DFT results

formula & space group & case & method & theoretical electronic band gap [eV] & lab value \\
\hline
magnesium peroxide & Pa-3, no. 205 & +1.5% [001] uniaxial strain & WC & 3.64 & MgO2 (Pa-3): optical gap 4.41 eV (nanostructure, UV-Vis absorption) \\